Simulation summary

According to DFT-PBEsol, MgCd4Zn3Te8 in P3m1, trigonal has a formation energy of -0.42 eV per atom. At the DFT (LDA) level, Ca2HfGeO6 in I4/m shows a formation energy of -3.22 eV per atom. At the DFT (LDA) level, MnFe2Al4 in R-3m, rhombohedral (remark: doubtful: it includes the strain energy of another functional's geometry) shows a formation energy of -0.27 eV per atom. According to DFT-HSE06, MgCdZnSe2S in P1, triclinic (P1 ordering, 50% unlike pairs) has a formation energy of -1.02 eV per atom. According to BEEF-vdW, Ti2Co3Sn2 in R3m (remark: doubtful: it includes the strain energy of another functional's geometry) has a formation energy of -0.34 eV per atom. At the PET-OMAD-S (machine-learned potential) level, Ba4Al in I4/m, tetragonal shows a formation energy of -0.05 eV per atom. According to SCAN, ZrNiSi2 in Pmn21, orthorhombic (remark: doubtful: it includes the strain energy of another functional's geometry) has a formation energy of -0.65 eV per atom. At the PET-OMat-S (machine-learned potential) level, Ba3Ag2P4 in C2/m, monoclinic shows a formation energy of -0.71 eV per atom. According to SG4, Cd3Zn2Se5 in Imm2, orthorhombic has a formation energy of -0.56 eV per atom. At the PET-OMat-S (machine-learned potential) level, K2CaMn2Te4 in Cm, monoclinic shows a formation energy of -0.84 eV per atom. When NiTiO3 (R-3) is measured, the formation enthalpy is -1202 kJ/mol (298 K, Kubaschewski's thermochemical tables). At the DFT-HSE06 level, NiTiO3 in R32, rhombohedral (R32 ordering, 88% unlike pairs) (remark: not the ground state; doubtful: it includes the strain energy of another functional's geometry) shows a formation energy of -2.53 eV per atom. According to LAK, Y2ScAlN4 in C2/m, monoclinic (remark: doubtful: it includes the strain energy of another functional's geometry) has a formation energy of -1.59 eV per atom. According to DFT-r2SCAN, Sn4B2TeSe in P-6m2 has a formation energy of 0.36 eV per atom. At the DFT-HSE06 level, ScBi3V2O9 in C2/m, monoclinic (remark: doubtful: it includes the strain energy of another functional's geometry) shows a formation energy of -1.84 eV per atom. According to MACE-MPA-0 (machine-learned potential), BaPdSe3 in P63/mmc, hexagonal has a formation energy of -0.93 eV per atom. At the DFT-HSE06 level, Ti3C in Pnma, orthorhombic shows a formation energy of -0.49 eV per atom. At the DFT (LDA) level, CaNiN in P42/mmc, tetragonal shows a formation energy of -0.92 eV per atom. According to DFT-r2SCAN, Cu2ZnGeS4 in Ama2, orthorhombic has a formation energy of -0.57 eV per atom. According to PET-OMat-S (machine-learned potential), TiTaNb2W4 in C2/m, monoclinic has a formation energy of -0.02 eV per atom. At the SevenNet-0 (machine-learned potential) level, BaMgAg2P2O8 in P-3, trigonal shows a formation energy of -2.15 eV per atom. According to PET-OMat-S (machine-learned potential), Hf8Co4As3P in Cm, monoclinic has a formation energy of -0.79 eV per atom. At the DFT-r2SCAN level, Ti2MnRh2NiGa2 in P-4m2, tetragonal shows a formation energy of -0.66 eV per atom. At the rVV10 level, C2H6Zn in P21/c, monoclinic shows a formation energy of -0.10 eV per atom. At the RPA@r2SCAN level, Mo2SSe3 in P3m1, trigonal shows a formation energy of -0.82 eV per atom. At the DFT-r2SCAN level, WRe3P6Sb2 in Cm, monoclinic shows a formation energy of -0.08 eV per atom. According to AM05, MnAu2Sn in Fm-3m, cubic (remark: doubtful: it includes the strain energy of another functional's geometry) has a formation energy of 0.03 eV per atom. According to LAK, β-SrGeP2O8 has a formation energy of -2.63 eV per atom. According to DFT-HSE06, Si9C7 in P3m1, trigonal (remark: doubtful: it includes the strain energy of another functional's geometry) has a formation energy of 0.54 eV per atom. At the DFT-HSE06 level, CdHfO3 in R-3 (remark: doubtful: it includes the strain energy of another functional's geometry) shows a formation energy of -2.67 eV per atom. According to DFT-r2SCAN, TiSiC2 in R3m, rhombohedral (R3m ordering, 12% unlike pairs) has a formation energy of -0.30 eV per atom. At the rev-vdW-DF2 level, Sn2MnTe4 in R-3m, rhombohedral shows a formation energy of -0.20 eV per atom. According to MACE-MPA-0 (machine-learned potential), La4TiAsTe2 in P2/m has a formation energy of -0.89 eV per atom.